[r²SCAN+rVV10] In2Te3 in No. 160, treated as non-magnetic: volume = 34.5 Å³ per atom [observed: In2Te3 (F-43m): volume = 35.18 Å³/atom (diffraction)]
[DFT-r2SCAN] Cs2InGaO4 in I-4: net moment = 0.00 μB per atom
[PET-MAD, harmonic, on a structure that the potential relaxed and DFT didn't] SnAuSrF7 in No. 46: lowest optical phonon at Γ (negative if imaginary) by a learned potential = -26 cm⁻¹, highest phonon at Γ without the LO shift by a learned potential = 633 cm⁻¹, lowest phonon among the waves that double the cell (negative if imaginary) by a learned potential = -27 cm⁻¹, most imaginary phonon (negative, or 0 if there is none) by a learned potential = -27 cm⁻¹, top of the phonon spectrum by a learned potential = 633 cm⁻¹
[r²SCAN+U] PdCoMgO3 in No. 156: volume = 10.0 Å³ per atom
[DFT-r2SCAN] Heusler FeCo2Si: density = 7.65 g/cm³, energy above competing phases = -44 meV/atom, cohesive energy = 5.10 eV/atom, states at Fermi level = 0.17 per eV per atom
[r²SCAN+U+rVV10] α-CrF4: calculated least direct gap = 1.50 eV
[HSE06+D3] CrGa3Te6 in No. 162: volume = 28.4 Å³ per atom
[DFT-r2SCAN] Fe3Ni2Te3 in No. 63: density = 7.76 g/cm³, energy above competing phases = 294 meV/atom, cohesive energy = 3.62 eV/atom, states at Fermi level = 0.51 per eV per atom
[DFT-r2SCAN] AlRhMn4(100) surface in No. 38: surface energy = 1.90 J/m²
[DFT-HSE06] SrHf7O15 in P-1: calculated band gap = 5.89 eV
[DFT-r2SCAN] AlSiCN in No. 156: net moment = 0.00 μB per atom
[DFT-r2SCAN] Al5Os8Re2Ta5 in No. 139: volume = 14.9 Å³ per atom
[r²SCAN+U] MnGeO4(010) surface in No. 31: ionization potential = 8.39 eV
[DFT-r2SCAN] IrTi4N3 in No. 194: shear modulus = 114 GPa, Young's modulus = 300 GPa
[r²SCAN+U] TiNiSiO5 in No. 2: largest atomic moment = 1.69 μB, magnetisation = 0.00 T, lead of parallel spins over the best other order = -1 meV per magnetic atom
[DFT-r2SCAN] K3AsSe2S2(011) surface in No. 62: surface energy = 0.22 J/m²
[DFT-r2SCAN] WMo3N6 in Cm: density = 8.54 g/cm³, energy above competing phases = -24 meV/atom, cohesive energy = 5.92 eV/atom, states at Fermi level = 0.02 per eV per atom
[DFT-r2SCAN] Mn2Cu2ZnAl in C2/m: largest atomic moment = 4.03 μB, magnetisation = 0.00 T, size of the spin polarisation at Fermi level = 0.00 %, lead of parallel spins over the best other order = -91 meV per magnetic atom
[DFT-r2SCAN] Zn3P2O8 in No. 2: bulk modulus = 87 GPa
[DFT-r2SCAN] Ni5CaH7 in No. 186: bulk modulus = 117 GPa
[DFT-r2SCAN] AuTi2Mg in No. 47: volume = 17.2 Å³ per atom
[DFT-r2SCAN] Bi2SnAgRb in No. 156: volume = 35.5 Å³ per atom
[DFT-r2SCAN] CoSc3As2 in No. 62: energy of formation = -1.09 eV per atom
[DFT-r2SCAN] Al2CoMn in No. 139: density = 5.55 g/cm³, energy above competing phases = 80 meV/atom, cohesive energy = 4.14 eV/atom, states at Fermi level = 0.40 per eV per atom
[RPBE against the same mixture relaxed again] Os2Ta in No. 141, compare: mixture: energy in RPBE above the mixture of its competing phases = 18 meV per atom
[r²SCAN+U+rVV10] Fe3Sb2O4Br4 in No. 64: energy of formation = -1.22 eV per atom
[r²SCAN+rVV10] Bi4NiY2 in No. 115: calculated band gap = 0.00 eV
[r²SCAN+rVV10] ZnAs2 in No. 14, treated as non-magnetic: energy of formation = -0.20 eV per atom [observed: ZnAs2 (P21/c): formation enthalpy = -73.61 kJ/mol (emf of a molten-salt cell)]
[r²SCAN+rVV10] Rh2OS2 in No. 14: volume = 13.7 Å³ per atom
[DFT-r2SCAN] NiFeGe(011) surface in No. 63: work function = 4.61 eV
[r²SCAN+rVV10] AgBaAs(10-11) surface in No. 194: surface energy = 0.86 J/m²
[DFT-r2SCAN] Sn2InCo in No. 41: energy of formation = 0.07 eV per atom